DFT results

r²SCAN+U run on MnFeGaO4 in Imma finished: E_form = -1.9 eV/atom
r²SCAN+rVV10 run on CaZnGa3 in I-4m2 finished: E_form = -0.4 eV/atom
r²SCAN run on Y36Ir12O11 in P2/m, NM calculation finished: E_form = -1.6 eV/atom
HSEsol run on CaYBiSe4 in P2/m finished: E_form = -1.5 eV/atom
r²SCAN run on ErTiSi in P4/nmm finished: E_form = -0.7 eV/atom
HSEsol run on Ag16HgCd7Si8S32 in Cm finished: E_form = -0.6 eV/atom
r²SCAN+U run on GdCrTeO6 in P-31c finished: E_form = -2.4 eV/atom
r²SCAN run on Y10Tl4C3 in I4/mmm finished: E_form = -0.6 eV/atom
r²SCAN run on ThNi5 in P6/mmm finished: E_form = -0.4 eV/atom [experimental value: formation enthalpy = -209 kJ/mol (give or take 0.02, by direct synthesis calorimetry)]
r²SCAN run on Ti3NbC in C2/m finished: E_form = -0.4 eV/atom
r²SCAN+rVV10 run on Sr4BiAsO in I4mm finished: E_form = -1.8 eV/atom
r²SCAN+U run on Cr8ZrMo7F48 in R-3 finished: E_form = -3.0 eV/atom